DFT results

HfGe2 (space group Cmcm), (021) surface by r2SCAN+rVV10 => work function 4.69 eV
calcium pyrovanadate (space group P-1) by DFT (r2SCAN) => volume per atom 13.1 A^3/atom
Sn<sub>4</sub>(CO<sub>3</sub>)I<sub>6</sub>·H<sub>2</sub>O (space group P2<sub>1</sub>/m) by hybrid DFT (HSE06) => theoretical smallest direct band-gap energy E<sub>g</sub>,dir 2.81 eV
PbAlO(BO3) (space group Pnma) by hybrid DFT (HSE06) => theoretical smallest direct band-gap energy E<sub>g</sub>,dir 4.16 eV, theoretical E<sub>gap</sub> with SO coupling 3.86 eV
Ca3AlSb3 (space group Pnma), (100) surface by DFT (r2SCAN) => E<sub>vac</sub> − E<sub>VBM</sub> 3.67 eV
Mg<sub>2</sub>AsN<sub>3</sub> (space group Cmc2<sub>1</sub>), interstitial sulfur atom (S<sub>i</sub>) by the study of a defect (r2SCAN, against HSE06's band edges) => E<sub>form</sub> (mid-gap Fermi level, growth conditions favoring the defect) 5.47 eV, energy to form the interstitial from its elemental reservoir at a mid-gap Fermi level 3.45 eV
trirutile-type magnesium tantalate by G0W0 with spin-orbit coupling => theoretical band gap E<sub>g</sub> 4.79 eV; vs experimental value: band gap = 4.28 eV (absorption edge in optical transmission)
ZrV<sub>3</sub>O<sub>9</sub> (space group Cc) by hybrid DFT (HSE06) (remark: the magnetic order is undecided) => largest atom-resolved magnetic moment 0.66 μ_B, saturation magnetization 0.05 T, E(lowest non-FM order) − E(FM) 0.0 meV per magnetic atom
Y2Rh3Sn5 (space group Cmc21) by r2SCAN+rVV10 => modulus of rigidity 46 GPa, elastic modulus 123 GPa
Ag<sub>2</sub>MgSnS<sub>4</sub> (001) (space group I-42m) by DFT (r2SCAN) => E<sub>vac</sub> − E<sub>VBM</sub> 5.52 eV
yttrium oxytelluride (space group I4/mmm) by r2SCAN+rVV10 => ΔH<sub>f</sub> -3.30 eV atom⁻¹
Zr<sub>15</sub>SbO<sub>32</sub> (space group P1) by PBE0 (remark: the magnetic order is undecided) => largest atom-resolved magnetic moment 0.14 μ_B, saturation magnetization 0.02 T
Ti3ZnO (space group Cmcm), (130) surface by the study of adsorption in BEEF-vdW (on RPBE's structures) => BEEF-vdW ensemble uncertainty in the H adsorption energy 0.08 eV
FeTaSe<sub>3</sub> (space group P2<sub>1</sub>/m) by r2SCAN+rVV10 => largest atom-resolved magnetic moment 2.71 μ_B, saturation magnetization 0.00 T, Fermi-level spin polarization magnitude 0.00 %, E(lowest non-FM order) − E(FM) -139 meV per magnetic atom
SrCu2Zn3 (space group P6/mmm) by DFT (r2SCAN) => compression modulus 75 GPa
Sc<sub>4</sub>Sb<sub>3</sub> (space group I-43d) by r2SCAN+rVV10 => net magnetization 0.41 μ_B/atom